Computed values

1. AuBiNF (P3m1): HSE06 calculated band gap 1.3 eV
2. TiP-type zirconium monoarsenide: WC density of states within about 0.2 eV of the Fermi level 0.307 states/eV per atom, shear modulus (Hill average) 71.72 GPa, Young's modulus (Hill average) 182.0 GPa, elastic constant C11 190.5 GPa, elastic constant C12 90.02 GPa, elastic constant C13 101.8 GPa
3. hafnium phosphide (P63/mmc): PBE density 9.428 g/cm³, mean distance to the nearest neighbour 2.646 Å, lattice constant a 3.644 Å, lattice constant c 6.417 Å, mean distance from the P site to its 6 nearest neighbours 2.646 Å [experiment: HfP (hexagonal, P63/mmc): density = 9.78 g/cm³ (theoretical density)]
4. GaI3O9 (P63), +1.2% biaxial strain in the (0001) plane: PBE calculated band gap 3.3 eV [experiment: unstrained GaI3O9 (P63): band gap = 3.94 eV (powder, optical measurement)]
5. Pb4SnS2Te3 (C2/m), +0.5% (001) biaxial strain: r2SCAN calculated smallest direct gap 0.313 eV
6. Ag3InGa2C3 (P-62m): PET-MAD-S 1.6 (machine-learned potential) elastic constant C44 25.57 GPa, Poisson's ratio (Hill average) 0.299, longitudinal speed of sound in a polycrystal 4.968 km/s, transverse speed of sound in a polycrystal 2.662 km/s, elastic Debye temperature 350.4 K
7. BaAu4S6 (R-3m): PBE+rVV10L (remark: doubtful) density of states within about 0.4 eV of the Fermi level 0.548 states/eV per atom
8. HfTaSi4 (F222): PBE volume 15 Å³ per atom
9. MgSiPAs (R3m), +3% biaxial strain in (0001), no Poisson relaxation: AM05 density of states within about 0.2 eV of the Fermi level 0.337 states/eV per atom, mean Fermi velocity 2.948 10⁵ m/s
10. InB2N2Sb (P3m1): r2SCAN+D3(BJ) density of states within about 0.2 eV of the Fermi level 0.123 states/eV per atom
11. Ga3Al2Sb5 (R3m), at 6 GPa: PBE volume 27 Å³ per atom
12. InGaP2 (P3m1), -0.8% uniaxial strain along [0001]: GFN1-xTB (tight binding) energy relative to the unstrained cell 0.569 meV/atom, uniaxial stress, positive in tension -1.019 GPa
13. SrMg2N2 (P-3m1), -3.6% (0001) biaxial strain: GW (G0W0 from PBE) calculated smallest direct gap 2.643 eV
14. ZnBi2O6 (Pmn21), uniaxial [010] strain of -1.2%: PBE longest distance from Bi to its first shell of neighbours 2.213 Å, mean transverse strain 0.308 %
15. Na4TiSiF12 (R-3m): PBEsol volume 13 Å³ per atom
16. ruthenium aluminide (P-6m2), with the lattice vectors of RuIr: PBE density of states within about 0.2 eV of the Fermi level 0.813 states/eV per atom